First-principles data

With vdW-DF-cx, we obtain for lanthanum zirconium oxide pyrochlore an enthalpy of formation of -3.63 eV per atom. Measurements on it find a formation enthalpy of -4102 kJ/mol (powder, 298 K, high-temperature oxide melt drop solution calorimetry).
Calculations on YAl2 (space group Fd-3m) with BEEF-vdW, with its ensemble's spread yield an enthalpy of formation of -0.55 eV per atom. When it is measured, the formation enthalpy is -160 kJ/mol (give or take 0.026, at 298 K, by high-temperature Calvet calorimetry).
With revPBE, we obtain for rock-salt nickel monoxide an enthalpy of formation of -0.52 eV per atom. Experimentally, it has a formation enthalpy of -244 kJ/mol (298 K).
Calculations on FeB-type NiY with BLYP yield an enthalpy of formation of -0.57 eV per atom.
With OFR2, we obtain for omeiite (OsAs2) (space group Pnnm) an enthalpy of formation of -0.27 eV per atom.
Calculations on Cd2EuP2 (space group P-3m1, no. 164) with RPBE yield an enthalpy of formation of -0.61 eV per atom.
With DFT-HSE06, we obtain for Mg2Si (space group Fm-3m) an enthalpy of formation of -0.19 eV per atom. Experiment gives it a formation enthalpy of -63.59 kJ/mol (cubic).
With r2SCAN-L, we obtain for Ga2Na2GeS6 (space group Fdd2, no. 43) an enthalpy of formation of -0.93 eV per atom.